Calculated properties

Ca2Mg5Si8O22(OH)2 (C2/m) / r2SCAN+D3 / formation energy per atom -3.0 eV/atom [lab value: formation enthalpy = -12302 kJ/mol (tremolite, 298 K, mostly phase equilibria)]
triclinic Tl4Nb2S11 (P-1) / revPBE (remark: it relaxed far from the starting structure) / formation energy per atom -0.6 eV/atom
linnaeite (cobalt(II,III) sulfide) / r2SCAN / formation energy per atom -0.5 eV/atom [lab value: formation enthalpy = -359.2 kJ/mol, or -0.5318 eV/atom (298 K)]
monoclinic FeTe2O5Br (P2_1/c) / HSE06+D3 (remark: D3 may have made this false) / formation energy per atom -1.1 eV/atom
tetragonal uranium tetraboride (P4/mbm) / optB86b-vdW / formation energy per atom -0.5 eV/atom [lab value: formation enthalpy = -245.7 kJ/mol (298 K)]
Yb2Ti2O7 (Fd-3m) / r2SCAN / formation energy per atom -3.5 eV/atom
alpha-zirconium monosilicide (Pnma), r²SCAN-relaxed geometry / RPA (remark: from hcp Zr) / formation energy per atom -0.9 eV/atom [lab value: formation enthalpy = -37 kcal/mol (FeB type, 298 K)]
fluorite-type SrCl2 (Fm-3m) / r2SCAN+D3 / formation energy per atom -2.9 eV/atom [lab value: formation enthalpy = -828.9 kJ/mol, or -2.864 eV/atom (cubic, 298 K)]
cubic PrPt2 (Fd-3m) / vdW-DF3-opt2 / formation energy per atom -1.1 eV/atom
CrAs (Pnma) / r2SCAN+rVV10 / formation energy per atom -0.4 eV/atom
monoclinic Na7Co2O6 (C2/c) / optB86b-vdW / formation energy per atom -1.4 eV/atom
AlB2-type ZrB2 (P6/mmm) / B3LYP / formation energy per atom -1.0 eV/atom [lab value: formation enthalpy = -322.6 kJ/mol (single crystal, 298.15 K, recommended value)]
spinel CuRh2S4 (Fd-3m) / HSE06 / formation energy per atom -0.6 eV/atom
monoclinic tantalum(IV) chloride (C2/m) / r2SCAN / formation energy per atom -1.6 eV/atom [lab value: formation enthalpy = -705 kJ/mol, or -1.461 eV/atom (monoclinic, 298 K)]
monoclinic thallium gallium selenide (C2/c) / HSE06+D3 (remark: D3 may have made this false; it relaxed far from the starting structure) / formation energy per atom -0.7 eV/atom
pyrite-type OsS2 (Pa-3) / PET-OMat (a learned potential that was trained on PBE), at its own relaxed structure and not DFT's / formation energy per atom -0.4 eV/atom [lab value: formation enthalpy = -147 kJ/mol, or -0.509 eV/atom]
FeSi-type PdGa / PET-MAD (a learned potential that was trained on r2SCAN), at its own relaxed structure and not DFT's / formation energy per atom -0.7 eV/atom [lab value: formation enthalpy = -143 kJ/mol (give or take 0.024, by high-temperature direct synthesis calorimetry)]
half-Heusler lithium zinc phosphide / RPBE / formation energy per atom -0.6 eV/atom
SiS2-type beryllium dibromide / r2SCAN / formation energy per atom -1.2 eV/atom [lab value: formation enthalpy = -88.4 kcal/mol (298 K)]
alpha-nickel sulphide / vdW-DF3-opt2 / formation energy per atom -0.4 eV/atom [lab value: formation enthalpy = -92.8 kJ/mol (NiAs type, 298 K)]
Ti5Si3 (P63/mcm) / HSE06 / formation energy per atom -0.8 eV/atom [lab value: formation enthalpy = -138.5 kcal/mol, or -0.7507 eV/atom (298 K)]
tetragonal CsInCl3 (I4/m) / PBE0 / formation energy per atom -1.6 eV/atom
rock-salt calcium monotelluride / LDA / formation energy per atom -1.7 eV/atom [lab value: formation enthalpy = -63 kcal/mol]
chalcopyrite copper iron disulfide / MS2 / formation energy per atom -0.3 eV/atom [lab value: formation enthalpy = -190.4 kJ/mol (tetragonal, 298 K)]
Fe3C-type Pd3Si / PBEsol / formation energy per atom -0.7 eV/atom [lab value: formation enthalpy = -253 kJ/mol (298 K)]
Bi2Mo2O9 (P21/c) / revTPSS / formation energy per atom -1.7 eV/atom
C15 HfCo2 / HSE06 / formation energy per atom -0.2 eV/atom [lab value: formation enthalpy = -118 kJ/mol, or -0.408 eV per atom (by direct synthesis calorimetry)]
Ca2MgSi2O7 (P-421m) / r2SCAN+rVV10 / formation energy per atom -3.3 eV/atom [lab value: formation enthalpy = -3878.3 kJ/mol (akermanite, 298.15 K)]
3R-copper indium oxide / SCAN / formation energy per atom -1.3 eV/atom
cubic zinc cobaltite (Fd-3m) / optB88-vdW / formation energy per atom -1.5 eV/atom
alpha-quartz germanium(IV) oxide / rVV10 / formation energy per atom -1.6 eV/atom [lab value: formation enthalpy = -537.6 kJ/mol (hexagonal)]
LiGdF4 (I41/a) / HSEsol / formation energy per atom -3.9 eV/atom